First-principles data

Within GFN1-xTB (tight binding), NbMoS2Se2 (space group #187) (remark: without LO-TO splitting) is found to have a maximum zone-center phonon frequency (no LO-TO splitting) of 341 cm⁻¹.
Within PET-OMat-S (machine-learned potential), Sc3CoBC3 (space group #8) (remark: without LO-TO splitting) is found to have a maximum zone-center phonon frequency (no LO-TO splitting) of 1083 cm⁻¹.
ordered PbHf0.5Ti0.5O3 (space group #123) was studied in DFT-PBEsol (remark: without LO-TO splitting), where its maximum zone-center phonon frequency (no LO-TO splitting) equals 751 cm⁻¹.
Within DFT-PBEsol, Sc2YAlO6 (space group #187) (remark: without LO-TO splitting) is found to have a maximum zone-center phonon frequency (no LO-TO splitting) of 810 cm⁻¹.
Within PBE+D3(BJ), Cs2SnI6 (space group #225) (uniaxially strained by +1% along [001]) (remark: without LO-TO splitting) is found to have a maximum zone-center phonon frequency (no LO-TO splitting) of 151 cm⁻¹.
Within PET-OMat-S (machine-learned potential), ordered Cs0.5K0.5Au (space group #123) (remark: without LO-TO splitting) is found to have a maximum zone-center phonon frequency (no LO-TO splitting) of 116 cm⁻¹.
Within MACE-MPA-0+D3(BJ) (machine-learned potential), Si3CO8 (space group #12) (remark: without LO-TO splitting) is found to have a maximum zone-center phonon frequency (no LO-TO splitting) of 994 cm⁻¹.
rock-salt HfC (space group Fm-3m) was studied in DFT-PBE (remark: without LO-TO splitting), where its maximum zone-center phonon frequency (no LO-TO splitting) equals 427 cm⁻¹.
Within PET-OMat-S (machine-learned potential), TaWN2 (space group Pmm2) (+3% biaxial strain in the (010) plane, other dimensions held) (remark: without LO-TO splitting) is found to have a maximum zone-center phonon frequency (no LO-TO splitting) of 545 cm⁻¹.
ordered Mg0.5Cd0.25Zn0.25Se (space group #156) was studied in PET-OMAD-S+D3(BJ) (machine-learned potential) (remark: without LO-TO splitting), where its maximum zone-center phonon frequency (no LO-TO splitting) equals 320 cm⁻¹.
rock-salt SrO (space group Fm-3m) was studied in DFT-PBE (remark: without LO-TO splitting), where its maximum zone-center phonon frequency (no LO-TO splitting) equals 192 cm⁻¹. In the lab, it shows a highest zone-centre phonon of 227 cm⁻¹ (infrared dielectric response).
Within MACE-MPA-0 (machine-learned potential), Cs4PtNiH4 (space group P4/mmm) (remark: without LO-TO splitting) is found to have a maximum zone-center phonon frequency (no LO-TO splitting) of 1878 cm⁻¹.